formula; symmetry; case; functional; remark; result; expt.
InAlAsSb; R3m; (11-20) surface, 8.7 Å film; PW91; -; ionisation energy 4.8 eV; -
BiSbTe3; R3m; two-dimensional structure, 1L; PBE+D3; -; electron affinity χ 4.3 eV; -
ferroelectric orthorhombic ZrO2(100) surface; -; film 10.5 angstroms in thickness; GGA-PBE; -; ionisation energy 7.1 eV; -
Hf4Zr3Sn; Pmm2; neutral Va_Zr (site 3 of 3), supercell size: 32 atoms, reference: pure elements; GGA-PBE; doubtful: it includes the strain energy of another functional's geometry; defect formation enthalpy ΔHf 1.5 eV; -
TiVS2; Pmc21; -; GGA-PBEsol; -; average volume per atom 14 Å³/atom; -
VO2(R); -; F_O, F doping level: 6.25%; HSE06+D3(BJ)-ATM; -; "M_tot per cell 9 μB; maximum site-projected spin moment 1.062 μB"; -
Cr2MnO4; I41/amd; -; LAK; -; maximum site-projected spin moment 4.378 μB; -
Sn2Ge2Se2STe; Pm; -; DFT-LDA; -; bulk modulus B0 37 GPa; -
VGe2Sb; R3m; -; GGA-PBEsol; -; "unit cell dimension a 3.635 Å; lattice constant c 20.11 Å; theoretical density 6.885 g/cm3; average nearest-neighbor distance ⟨dNN⟩ 2.574 Å; smallest interatomic separation 2.521 Å"; -
lautite (CuAsS); Pnma; (100) surface, 16.9 Å film; DFT-LDA; -; electron affinity χ 4.5 eV; -
WMo2Si6(001) surface; C222; film 19.7 angstroms in thickness; r²SCAN; -; surface energy γ 2.1 J/m²; -
WSeTe; Cm; Nb substituting for W (next to 1 Se and 5 Te), 1 in 8; DFT-LDA; doubtful: it includes the strain energy of another functional's geometry; ΔE_sub -1.0 eV; -
HfTiGe2Si2; F222; -; GGA-PBE; -; average volume per atom 16 Å³/atom; -
ZnGeN2; R3m; -; MACE-MPA-0+D3(BJ) (machine-learned potential); -; "G_VRH 74.97 GPa; modulus of elasticity (Hill average) 193.3 GPa; C11 283.7 GPa; C12 100.1 GPa; C13 75.71 GPa; C33 306.4 GPa"; -
Y2ScAlN4; R3m; -; r²SCAN; -; "theoretical width of the largest electronic gap close to EF 0.629 eV; theoretical HOMO-LUMO energy gap ΔEHL 0.629 eV"; -
ZrTiSi2; Pmc21; -; PW91; -; density of states within about 0.2 eV of the Fermi energy 0.294 states/eV per atom; -
ordered Hf0.5Ti0.5Si; Pmc21; neutral H_i, supercell size: 32 atoms, reference: pure elements; GGA-PBEsol; -; defect formation enthalpy ΔHf 0.0 eV; -
SrH4O3; Pmc21; two-dimensional structure, 1L; PBE+D3(BJ); -; electron affinity χ 1.4 eV; -
MgO(001) surface; -; film 8.5 angstroms in thickness; PBE+D3(BJ); -; ionisation energy 5.2 eV; MgO (Fm-3m): ionisation energy = 9.1 eV (UPS)
W2MoSi6; C222; -; rSCAN; doubtful: it includes the strain energy of another functional's geometry; enthalpy of formation -0.3 eV per atom; -
Al; -; (0001) slab, with a thickness of about 12 Å; r²SCAN; -; theoretical E_gap 0.0 eV; -
BiRuO3(11-20) surface; R3c; film 11.6 angstroms in thickness; RPBE; -; density of states within about 0.2 eV of the Fermi energy 0.632 states/eV per atom; -
HfZrN2; P4/mmm; (110) surface, 6.8 Å film; GGA-PBE; doubtful: it includes the strain energy of another functional's geometry; surface energy γ 1.4 J/m²; -
ZrCl4; P2/c; -; PBE+D3(BJ); -; "unit cell dimension a 6.300 Å; unit-cell edge length b 7.371 Å; lattice constant c 6.195 Å; theoretical density 2.841 g/cm3; average nearest-neighbor distance ⟨dNN⟩ 2.392 Å; conventional-cell β 108.8 deg"; a = 6.361, b = 7.407, c = 6.256 Å (X-ray diffraction, on the paper's own axes), density = 2.8 g/cm³ (monoclinic)